First-principles data

Task: estimate the PET-MAD-S 1.6 (machine-learned potential) result for C3GeSi3Sn in Pmm2, #25.
Answer: shear modulus (Hill average) 94.11 GPa and Young's modulus (Hill average) 233.7 GPa

Task: estimate the LDA result for AlN in Fm-3m, #225 (using the TiN cell parameters).
Answer: shear modulus (Hill average) 153.1 GPa, Young's modulus (Hill average) 347.6 GPa, elastic constant C11 238.2 GPa, elastic constant C12 119.0 GPa and elastic constant C44 282.2 GPa
Experiment gives unstrained AlN (P63mc) a shear modulus of 128 GPa (isotropic average) and a Young's modulus of 350 GPa (typical value).

Task: estimate the SevenNet-0 (machine-learned potential) result for CaCdMg2O4 in Cm, #8.
Answer: shear modulus (Hill average) 26.48 GPa, Young's modulus (Hill average) 72.08 GPa, Poisson's ratio (Hill average) 0.361, longitudinal speed of sound in a polycrystal 5.741 km/s, transverse speed of sound in a polycrystal 2.677 km/s and elastic Debye temperature 364.8 K

Task: estimate the PBEsol result for InAlAsSb in Pmm2.
Answer: shear modulus (Hill average) 27.21 GPa and Young's modulus (Hill average) 69.97 GPa

Q: What does MACE-MPA-0 (machine-learned potential) give for Nb7P8Ta in P2/m, #10?
A: The shear modulus (Hill average) is 59.29 GPa and the Young's modulus (Hill average) is 152.1 GPa.

Q: What does PET-MAD-S 1.6 (machine-learned potential) give for Al6CuIr in P-6m2, #187?
A: The shear modulus (Hill average) is 16.24 GPa, the Young's modulus (Hill average) is 46.61 GPa, the elastic constant C11 is 151.4 GPa, the elastic constant C12 is 148.5 GPa, the elastic constant C13 is 63.70 GPa and the elastic constant C33 is 220.6 GPa.

Task: estimate the PBE result for c-Si.
Answer: shear modulus (Hill average) 62.12 GPa, Young's modulus (Hill average) 151.1 GPa, elastic constant C11 152.5 GPa, elastic constant C12 56.69 GPa and elastic constant C44 73.89 GPa
Experimentally, it has a shear modulus of 65 GPa, a Young's modulus of 170 GPa (single crystal, LSI chip), a C11 of 166 GPa (diamond, ultrasonic wave propagation), a C12 of 64 GPa (cubic, single crystal, 298 K, adiabatic) and a C44 of 79.62 GPa (single crystal, 300 K).

Task: estimate the PET-OMat-S (machine-learned potential) result for HgSe2Zn in P3m1, #156.
Answer: shear modulus (Hill average) 18.73 GPa, Young's modulus (Hill average) 49.64 GPa, elastic constant C11 70.00 GPa, elastic constant C12 36.72 GPa, elastic constant C13 30.72 GPa and elastic constant C33 91.47 GPa

Task: estimate the PET-OMAD-S (machine-learned potential) result for CNbPV in R3m, #160.
Answer: shear modulus (Hill average) 93.44 GPa, Young's modulus (Hill average) 244.4 GPa, elastic constant C11 327.6 GPa, elastic constant C12 122.5 GPa, elastic constant C13 173.6 GPa and elastic constant C33 318.1 GPa

Q: What does MACE-MPA-0 (machine-learned potential) give for Ba2O6SnZr in P4/mmm, #123?
A: The shear modulus (Hill average) is 82.25 GPa, the Young's modulus (Hill average) is 206.5 GPa, the elastic constant C11 is 259.4 GPa, the elastic constant C12 is 78.09 GPa, the elastic constant C13 is 80.84 GPa and the elastic constant C33 is 267.4 GPa.

Q: What does MACE-MPA-0 (machine-learned potential) give for AuLaO6Ti2 in P4/mmm, #123?
A: The shear modulus (Hill average) is 57.85 GPa, the Young's modulus (Hill average) is 158.0 GPa, the elastic constant C11 is 320.2 GPa, the elastic constant C12 is 114.1 GPa, the elastic constant C13 is 152.3 GPa and the elastic constant C33 is 287.3 GPa.

Task: estimate the optB88-vdW result for HfS4Sn in P-3m1, #164 (using the HfSnSe4 cell parameters).
Answer: shear modulus (Hill average) 14.09 GPa, Young's modulus (Hill average) 31.37 GPa, elastic constant C11 90.92 GPa, elastic constant C12 12.89 GPa and elastic constant C13 -1.13 GPa

Q: What does SevenNet-0 (machine-learned potential) give for MgO6Ta2 in P-421m, #113?
A: The shear modulus (Hill average) is 79.05 GPa, the Young's modulus (Hill average) is 204.5 GPa, the energy relative to the P42/mnm order is 25.01 meV/atom, the Poisson's ratio (Hill average) is 0.293, the longitudinal speed of sound in a polycrystal is 6.018 km/s and the transverse speed of sound in a polycrystal is 3.253 km/s.

Task: estimate the PET-OMat-S (machine-learned potential) result for MoO6Re in P4/mbm, #127.
Answer: shear modulus (Hill average) 115.3 GPa, Young's modulus (Hill average) 279.2 GPa, elastic constant C11 272.9 GPa, elastic constant C12 137.2 GPa, elastic constant C13 24.74 GPa and elastic constant C33 545.0 GPa

Q: What does PET-OMat-S (machine-learned potential) give for CoAgSn2 in Pmn21?
A: The shear modulus (Hill average) is 15.41 GPa and the Young's modulus (Hill average) is 42.82 GPa.

Task: estimate the PET-OMat-S (machine-learned potential) result for cubic O2Zr in Fm-3m, #225.
Answer: shear modulus (Hill average) 104.5 GPa, Young's modulus (Hill average) 273.1 GPa, elastic constant C11 519.0 GPa, elastic constant C12 93.87 GPa and elastic constant C44 62.14 GPa
When O2Zr (Fm-3m) is measured, the Young's modulus is 200 GPa (cubic, ceramic, 293 K), the C11 is 410 GPa (cubic, single crystal), the C12 is 110 GPa (cubic, single crystal) and the C44 is 60 GPa (cubic, single crystal, Y2O3-stabilised, 4-20 wt% Y2O3). When O2Zr (baddeleyite, P21/c) is measured, the shear modulus is 97 GPa.

Q: What does MACE-MPA-0 (machine-learned potential) give for O4SiTi in F-43m, #216 (using the GeSiO4 cell parameters)?
A: The shear modulus (Hill average) is 13.20 GPa, the Young's modulus (Hill average) is 38.47 GPa, the elastic constant C11 is 158.1 GPa, the elastic constant C12 is 144.3 GPa, the elastic constant C44 is 20.34 GPa and the Poisson's ratio (Hill average) is 0.457.

Task: estimate the PET-OMat-S (machine-learned potential) result for Hf2N5TiZr2 in Immm, #71.
Answer: shear modulus (Hill average) 134.2 GPa, Young's modulus (Hill average) 339.8 GPa, Poisson's ratio (Hill average) 0.266, longitudinal speed of sound in a polycrystal 6.666 km/s, transverse speed of sound in a polycrystal 3.762 km/s and elastic Debye temperature 551.7 K

Task: estimate the MACE-MPA-0 (machine-learned potential) result for Al4As4GaP in R3m, #160.
Answer: shear modulus (Hill average) 36.37 GPa, Young's modulus (Hill average) 95.28 GPa, elastic constant C11 139.9 GPa, elastic constant C12 60.19 GPa, elastic constant C13 50.18 GPa and elastic constant C33 151.0 GPa

Task: estimate the SevenNet-0+D3(BJ) (machine-learned potential) result for Be2Cd3O6Zn in P1, #1.
Answer: shear modulus (Hill average) 35.34 GPa, Young's modulus (Hill average) 96.65 GPa, Poisson's ratio (Hill average) 0.367, longitudinal speed of sound in a polycrystal 5.315 km/s, transverse speed of sound in a polycrystal 2.433 km/s and elastic Debye temperature 356.8 K

Task: estimate the SevenNet-0 (machine-learned potential) result for Ge4PbSi3 in Amm2, #38.
Answer: shear modulus (Hill average) 9.21 GPa, Young's modulus (Hill average) 26.05 GPa, Poisson's ratio (Hill average) 0.414, longitudinal speed of sound in a polycrystal 3.573 km/s, transverse speed of sound in a polycrystal 1.370 km/s and elastic Debye temperature 159.0 K

Q: What does Stillinger-Weber (force field) give for Hg2SSe in Cc, #9?
A: The shear modulus (Hill average) is 21.29 GPa, the Young's modulus (Hill average) is 57.06 GPa, the highest zone-centre vibration of the computed cell is 338.0 cm⁻¹, the energy relative to the Pmc21 order is 1.912 meV/atom, the Poisson's ratio (Hill average) is 0.340 and the longitudinal speed of sound in a polycrystal is 3.312 km/s.

Q: What does PET-MAD-S 1.6 (machine-learned potential) give for Be3CdHgSe5 in Imm2, #44?
A: The shear modulus (Hill average) is 32.20 GPa, the Young's modulus (Hill average) is 82.59 GPa, the Poisson's ratio (Hill average) is 0.282, the longitudinal speed of sound in a polycrystal is 4.321 km/s, the transverse speed of sound in a polycrystal is 2.379 km/s and the elastic Debye temperature is 284.1 K.

Q: What does PET-MAD-S 1.6 (machine-learned potential) give for Ge5Pb3 in P3m1, #156?
A: The shear modulus (Hill average) is 6.11 GPa, the Young's modulus (Hill average) is 17.49 GPa, the elastic constant C11 is 59.31 GPa, the elastic constant C12 is 21.51 GPa, the elastic constant C13 is 43.59 GPa and the elastic constant C33 is 72.07 GPa.

Task: estimate the MACE-MPA-0 (machine-learned potential) result for MgZn5O6 in R3.
Answer: shear modulus (Hill average) 40.75 GPa, Young's modulus (Hill average) 110.6 GPa, elastic constant C11 188.7 GPa, elastic constant C12 109.0 GPa, elastic constant C13 92.30 GPa and elastic constant C33 194.8 GPa

Task: estimate the rigid-ion Morse (force field) result for MgO2Zn in P3m1, #156.
Answer: shear modulus (Hill average) 34.36 GPa, Young's modulus (Hill average) 94.92 GPa and energy relative to the Pmn21 structure -26.81 meV/atom

Task: estimate the SevenNet-l3i5 (machine-learned potential) result for BaPt2Se3 in P41212.
Answer: shear modulus (Hill average) 5.71 GPa, Young's modulus (Hill average) 16.44 GPa, elastic constant C11 53.71 GPa, elastic constant C12 50.51 GPa, elastic constant C13 37.42 GPa and elastic constant C33 56.58 GPa

Q: What does GFN1-xTB (tight binding) give for Al5As7Ga2 in C2, #5 (ordered C2 structure with 48% unlike-atom pairs)?
A: The shear modulus (Hill average) is 28.45 GPa and the Young's modulus (Hill average) is 74.31 GPa.

Q: What does SevenNet-l3i5 (machine-learned potential) give for N3VZr2 in Immm, #71?
A: The shear modulus (Hill average) is 105.8 GPa, the Young's modulus (Hill average) is 279.0 GPa, the Poisson's ratio (Hill average) is 0.319, the longitudinal speed of sound in a polycrystal is 7.652 km/s, the transverse speed of sound in a polycrystal is 3.949 km/s and the elastic Debye temperature is 587.8 K.

Task: estimate the GFN1-xTB (tight binding) result for AlGa3In2N6 in P3m1, #156.
Answer: shear modulus (Hill average) 39.92 GPa, Young's modulus (Hill average) 104.5 GPa, elastic constant C11 146.4 GPa, elastic constant C12 61.45 GPa, elastic constant C13 56.77 GPa and elastic constant C33 179.1 GPa

Task: estimate the SevenNet-0 (machine-learned potential) result for Ga4P2AsSb in P-42m.
Answer: shear modulus (Hill average) 25.58 GPa, Young's modulus (Hill average) 67.32 GPa, elastic constant C11 86.43 GPa, elastic constant C12 46.62 GPa, elastic constant C13 47.21 GPa and elastic constant C33 93.06 GPa

Q: What does GFN1-xTB (tight binding) give for GeSn in P63/mmc, #194 (remark: doubtful: it relaxed to a cell whose proportions differ from the given one's by over 8%)?
A: The shear modulus (Hill average) is 31.75 GPa, the Young's modulus (Hill average) is 86.00 GPa, the energy relative to the wurtzite structure is -170.7 meV/atom, the Poisson's ratio (Hill average) is 0.354, the longitudinal speed of sound in a polycrystal is 4.350 km/s and the transverse speed of sound in a polycrystal is 2.065 km/s.